DFT results

When orthorhombic CaBeTi₂O₆ (Pmc2₁) is calculated with r2SCAN meta-GGA, the average volume per atom is 10 Å³/atom.
We ran RPBE against the same mixture relaxed again on orthorhombic Ni₂InGa (Pmm2) (compare: mixture) and found that its RPBE formation energy with respect to the mixture of competing phases is 34 meV per atom.
When tetragonal Cd₄N₂Se (I4̄) is calculated with HSE06 hybrid DFT, the average volume per atom is 26 Å³/atom.
We ran Boltzmann equation in r2SCAN+U on monoclinic Ni₅O₈ (C2/m) (remark: without scattering by spins) and found that its κL,max/κL,min (r2SCAN+U, 300 K) is 2.2, its r2SCAN+U phonon thermal conductivity at 300 K in the direction of poorest heat conduction is 21.22 W/m-K and its average lattice thermal conductivity at 300 K from the Boltzmann transport equation with r2SCAN+U is 37.67 W/m-K.
We ran r2SCAN meta-GGA on tetragonal GeSi₇C₈ (P4̄m2) (temperature: 300, carriers: electrons, doping: 19) and found that its Fröhlich scattering fraction for electrons in the impurity-free crystal at 300 K is 75 %, its polar optical phonon scattering rate of electrons in the pure crystal at 300 K is 1.5 per ps, its (S²σ)_max along the best-performing axis (n-type, T = 300 K, AMSET) is 28.1 μW/(cm K²), its n-type power factor anisotropy at 300 K (AMSET, best-axis peak over worst-axis value at the same doping) is 1.0, its peak n-type ZT at 300 K with an assumed lattice thermal conductivity is 0.63 and its electronic dielectric constant supplied to AMSET is 6.7.
When orthorhombic Ge₂As₂Se (Cmc2₁) (temperature: 600, bands: hse06, carriers: electrons, doping: 19) is calculated with phonons at Γ and the response to a field (r2SCAN+rVV10), the AMSET input static dielectric constant ε0 is 14.1 and the effective polar phonon energy is 21 meV.
We ran r2SCAN's bands fitted to HSE06's (with spin-orbit coupling) on trigonal Ca₃Sb₂ (P3̄m1) (temperature: 900, bands: hse06, carriers: holes, doping: 19) and found that its energy gap Eg of the band structure used, at the HSE06+SOC level is 1.40 eV.
When PbGa2O4 (Pnma) is calculated with GGA-PBEsol, the average volume per atom is 14 Å³/atom. Experiment gives PbGa2O4 (P1) a volume of 15.07 Å³/atom (diffraction).